Computed values

crystal & symmetry & system & lab value & method & remark & result \\
\hline
triniobium aluminide (Nb3Al) & No. 123 & - & - & HSE06 & doubtful & Fermi velocity averaged over the Fermi surface 4.308 10⁵ m/s \\
intermetallic TaIrCoCu & No. 216 & - & - & MS-PBEl & - & electronic DOS in a window of about ±0.2 eV centered on the Fermi energy 0.320 states/eV per atom; Fermi velocity averaged over the Fermi surface 3.005 10⁵ m/s \\
niobium chromium osmium boride Nb4CrOsB4 & No. 83 & - & - & OFR2 & - & electronic DOS in a window of about ±0.2 eV centered on the Fermi energy 0.474 states/eV per atom \\
C6H4BrNO3 & No. 14 & 3 GPa & - & HSE06+D3 & - & lattice parameter a 6.604 Å; length of lattice vector b 10.33 Å; cell length c 9.472 Å; crystal density 2.329 g/cc; average nearest-neighbour interatomic distance 1.214 Å; shortest bond length from C to its first coordination sphere 1.074 Å \\
Mg2InSbO6 & No. 146 & - & - & PBEsol & - & mean atomic volume 11.3 Å³/atom \\
intermetallic PtCu3 & No. 221 & under biaxial strain of -2% in the (110) plane & - & PBEsol & - & mean atomic volume 12.1 Å³/atom \\
In3Ga4BP8 & P3m1 & - & - & PET-OMAD-S (machine-learned potential) & - & bulk modulus K 76 GPa \\
β-CuCNS & No. 186 & - & band gap 3.6 eV & PBEsol+D3(BJ) & - & theoretical energy band gap 2.27 eV \\
BeMg3S2Se2 & No. 160 & - & - & PBEsol & - & theoretical minimum direct band gap 2.401 eV \\
RuPt4NiSi4 & Amm2 & +1% uniaxial strain along [100] & - & r²SCAN & - & mean atomic volume 14.3 Å³/atom \\
Li2CdSiS2Se2 & No. 9 & under biaxial strain of -1.5% in the (001) plane & - & r²SCAN & - & electron effective mass m* 0.25 m₀ \\
scandium aluminum oxide Sc9Al3O2 & No. 164 & -3.6% [11-20] uniaxial strain, lateral dimensions fixed & - & MACE-MPA-0 (machine-learned potential) & - & E_strain 12.07 meV/atom; longitudinal stress in uniaxial tension (+) or compression (−) -6.039 GPa \\
C2H4FNO & No. 2 & - & - & HSE06+D3(BJ) & - & theoretical minimum direct band gap 6.483 eV \\
intermetallic Cu9InSn2 & No. 123 & - & - & PET-OMat-S (machine-learned potential) & - & arithmetic mean of the Voigt and Reuss shear moduli 31.65 GPa; E_Hill 86.10 GPa; elastic stiffness c11 127.0 GPa; elastic stiffness c12 89.98 GPa; elastic stiffness c13 90.62 GPa; elastic stiffness c33 127.2 GPa \\
intermetallic Co2PtNi4 & No. 44 & - & - & BEEF-vdW & - & electronic DOS in a window of about ±0.2 eV centered on the Fermi energy 1.156 states/eV per atom; DOS spin polarization near EF -73.23 %; maximum atom-resolved spin moment 1.771 Bohr magnetons \\
calcium hafnium titanium oxide Ca2HfTiO6 & No. 87 & 3 GPa & - & HSE06 & doubtful & directionally averaged hole effective mass (harmonic mean) 0.716 m₀ \\
silver gold oxide Ag3Au3O4 & No. 166 & ε_[0001] = +2.4%, uniaxial & - & r²SCAN & - & mean atomic volume 16.8 Å³/atom \\
intermetallic Fe2CoMn3 & No. 10 & at the lattice parameters of Fe2CoPt3 & - & LDA & doubtful & electronic DOS in a window of about ±0.2 eV centered on the Fermi energy 1.640 states/eV per atom; DOS spin polarization near EF -9.08 %; maximum atom-resolved spin moment 2.480 Bohr magnetons \\
carbon dioxide (CO2) & No. 205 & - & - & rVV10 & doubtful & directionally averaged hole effective mass (harmonic mean) 4.357 m₀ \\
C20H10N4O2 & No. 2 & 2 GPa & - & r2SCAN+rVV10 & - & theoretical minimum direct band gap 1.235 eV \\
C9H11ClN2O & No. 2 & 1 GPa & - & r2SCAN+D3(BJ) & doubtful & electron effective mass m* 4.98 m₀ \\
cesium scandium iodide Cs2ScI5 & No. 123 & ε_[001] = -1.5%, uniaxial & - & LAK & - & E_strain 1.225 meV/atom; longitudinal stress in uniaxial tension (+) or compression (−) -0.486 GPa \\
HfMoSe3Te & No. 6 & - & - & rVV10 & - & mean atomic volume 24.5 Å³/atom \\
post-perovskite magnesium metagermanate & No. 63 & biaxially strained by +1% in the (001) plane, cell otherwise fixed & - & r²SCAN & - & E_strain 2.303 meV/atom; mean in-plane stress σ∥ (positive = tensile) 4.596 GPa \\
InAlPSb & No. 26 & - & - & PBEsol & - & mean atomic volume 26.8 Å³/atom \\
intermetallic IrCo5Ag2 & No. 38 & ε_[001] = +1%, uniaxial & - & PBEsol & - & electronic DOS in a window of about ±0.2 eV centered on the Fermi energy 1.188 states/eV per atom; DOS spin polarization near EF -65.95 %; maximum atom-resolved spin moment 1.857 Bohr magnetons; E_strain 0.606 meV/atom; longitudinal stress in uniaxial tension (+) or compression (−) 1.406 GPa \\
Hg3Be4S3Te4 & No. 160 & - & - & MGGAC & - & electronic DOS in a window of about ±0.4 eV centered on the Fermi energy 0.047 states/eV per atom \\
nickel gallium selenide Ni3Ga2Se2 & No. 166 & - & - & PET-OMat-S (machine-learned potential) & - & minimum optical phonon frequency ω_min at the Γ point (imaginary modes negative) 20.86 cm-1 \\
Pt5Cu7 & Cmmm & - & - & PBEsol & - & θD from the mean sound velocity 281.7 K \\
praseodymium silver oxide PrAg7O12 & No. 204 & ε_[110] = +0.75%, uniaxial & - & PBEsol & - & electronic DOS in a window of about ±0.4 eV centered on the Fermi energy 0.345 states/eV per atom; E_strain 0.238 meV/atom; longitudinal stress in uniaxial tension (+) or compression (−) 0.942 GPa \\
yttrium phosphide Y3P2 & No. 166 & - & - & PBEsol & - & mean atomic volume 25.3 Å³/atom \\
WMn2Al & P4/mmm & - & - & PBEsol & - & crystal density 10.60 g/cc; average nearest-neighbour interatomic distance 2.531 Å; lattice parameter a 2.954 Å; cell length c 5.754 Å; average distance from the Al site to its 14 nearest neighbors 2.710 Å \\